r2SCAN+rVV10 gives C₆H₂N₃O₇Tl (P2₁/c, #14) an out-of-plane (⊥ ab) electron effective mass m* of 3.0 m_e, an effective electron mass in the b direction of 5.1 m_e and a m_e*[100] of 5.9 m_e.
DFT (r2SCAN) gives SmCr4Al8 (I4/mmm) a bulk elastic modulus of 97 GPa.
DFT (r2SCAN) predicts that Ti6NiAl2 (P-62m) has a volume of 16 A^3/atom.
r2SCAN+U predicts that Ca₂UMoO₆ (R3, #146) has a volume of 14 A^3/atom.
DFT (r2SCAN) predicts that TlSr2SbO6 (P21/c) has a Tl 6s orbital occupancy per atom of 0.8, a barycentre of the filled part of the Tl 6s band referenced to the valence band edge E_v of -5.47 eV, a Tl 6p orbital occupancy per atom of 0.7, a barycentre of the filled part of the Tl 6p band referenced to the valence band edge E_v of -2.86 eV, a Sb 5s orbital occupancy per atom of 0.7 and a barycentre of the filled part of the Sb 5s band referenced to the valence band edge E_v of -7.33 eV.
r2SCAN+rVV10 gives Rb₂AgCaCl₅ (Cmc2₁, #36) an electron effective mass of 0.49 m_e.
DFT (r2SCAN) gives CrHfN2 (I41/amd) a CIE L* of 66, a colour parameter a* of 21, a yellowness (b*) of 24 and a CIELAB chroma C* of 32.
DFT (r2SCAN) predicts that V₃Ru₄Ge (Pmmm, #47) has a partial DOS of V 3d states at E_F per eV and V atom of 1.46, a partial DOS of Ru 4d states at E_F per eV and Ru atom of 0.56, a partial DOS of Ge 4s states at E_F per eV and Ge atom of 0.031 and a partial DOS of Ge 4p states at E_F per eV and Ge atom of 0.029.
DFT (r2SCAN) predicts that KCm(NH2)4 (C2/c) has a mean atoms-in-molecules (AIM) charge on K of 0.84 e, a ⟨q_Bader⟩(Cm) of 2.08 e, a mean atoms-in-molecules (AIM) charge on N of -1.36 e and a mean atoms-in-molecules (AIM) charge on H of 0.32 e.
r2SCAN+rVV10 gives BaPdScTe3 (P21/m) a formation enthalpy of -1.4 eV per atom.
GW (G0W0 from r2SCAN) predicts that Ca3Ti2O7 (Cmc21) has a calculated minimum direct energy gap of 4.52 eV, a quasi-particle pole strength at the valence band top of 0.74 and a Z factor at the conduction band edge of 0.75. Experimentally, Ca3Ti2O7 (Cmc21) has a band gap of 3.94 eV (single crystal, 300 K, optical absorption).
DFT (r2SCAN) gives CuSbOSe (Aem2, #39) an electron effective mass of 0.39 m_e.